Computed values

[r2SCAN] CaNiAs (P63/mmc): mean Bader basin volume V_Bader of Ca = 13.6 Å^3, mean Bader basin volume V_Bader of Ni = 17.8 Å^3, mean Bader basin volume V_Bader of As = 26.5 Å^3
[r²SCAN+rVV10] C12H13NO4 (P-1): elastic tensor component C11 = 32.4 GPa, elastic tensor component C12 = 10.5 GPa, elastic tensor component C13 = 12.7 GPa, elastic tensor component C22 = 13.7 GPa, elastic tensor component C23 = 9.8 GPa, elastic tensor component C33 = 14.0 GPa
[r²SCAN+U] Co6OF11 (P1): saturation magnetisation μ_0M_s = 0.056 T
[r2SCAN] Ni5AlSe8 (F-43m): aluminum electric field gradient (Vzz) = 0.00 ×10²¹ V/m²
[r²SCAN+rVV10 shifted to the HSE06 gap] CsAlP2Se3S4 (C2): direct absorption edge (α = 1 μm⁻¹) = 2.96 eV, calculated absorption threshold measured from the band-gap energy = 0.01 eV, direct absorption edge (α = 10 μm⁻¹) = 3.26 eV, α_direct at λ = 589 nm = 0.00 per μm, theoretical maximum power conversion efficiency of a 0.5 μm thick solar cell from direct absorption = 4.9 %
[r²SCAN+U] Ra2MnGe2O7 (P-42_1m): germanium electric field gradient (Vzz) = 8.73 ×10²¹ V/m², Ge-site field-gradient asymmetry parameter = 0.72, Ge quadrupolar coupling magnitude = 41.4 MHz, highest Ge NQR frequency = 6.60 MHz
[r2SCAN] Cr2Se3 (chromium selenide) (R-3c): volume = 20.0 Å³ per atom; vs lab value: Cr2Se3 (R-3): volume 19.49 Å³/atom (diffraction)
[r2SCAN] Ag-Ga-Al compound Ag3GaAl2 (Pmmn): wavelength at the reflectance minimum = 670 nm, R_min at the reflectivity dip = 70 %